Computed values

## bcc Fe (space group Im-3m)
DFT-r2SCAN results
net spin moment: 2.55 Bohr magnetons per atom
measured: saturation moment per atom 2.22 μB (magnetization)

## GaP (space group I-4m2, #119), Al at the Ga position, 1-in-16 doping, with +2.4% equibiaxial strain parallel to (001)
DFT (LDA) results
remark: doubtful: it includes the strain energy of another functional's geometry
ΔE_sub: -0.41 eV

## K3NaTe2O6 (space group P-3, #147)
MACE-MPA-0 (machine-learned potential) results
elastic tensor component C44: 10.65 GPa
Γ-point frequency of the computational cell's topmost phonon branch: 717.1 1/cm
ΔE_mix vs. P-3 K2TeO3 and P-3 Na2TeO3: 9.491 meV atom⁻¹
νH: 0.274
polycrystalline longitudinal sound velocity: 3.581 km s⁻¹
speed of sound (shear waves, polycrystal): 1.998 km s⁻¹

## CoPtNi (space group P3m1, #156)
DFT-r2SCAN results
mean density of states in a window of roughly ±0.2 eV centred on EF: 1.015 states/eV per atom
mean magnitude of the group velocity on the Fermi surface: 3.696 10⁵ m/s
spin polarization near the Fermi level: -68.41 %
maximum site-projected spin moment: 2.103 Bohr magnetons

## chalcopyrite CuAlSe2 (space group I-42d, #122)
DFT-PBE results
remark: doubtful
static k value: 10.3
measured: static permittivity 8.28 (in the basal plane, polarised infrared reflectivity)

## Cu (space group Fm-3m, #225), neutral vacancy, calculated in a cell of 27 atoms
AM05 results
mean density of states in a window of roughly ±0.4 eV centred on EF: 0.269 states/eV per atom

## vacancy-ordered double perovskite Cs2PbCl6(111) surface (space group Fm-3m, #225), 12.5 Å thick layer
DFT-PBE results
surface formation energy: 0.05 J m-2

## ordered WS0.5Se1.5 (space group P2/m, #10), two-dimensional crystal, 2-layer stack
DFT (LDA) results
calculated minimum vertical band gap: 1.341 eV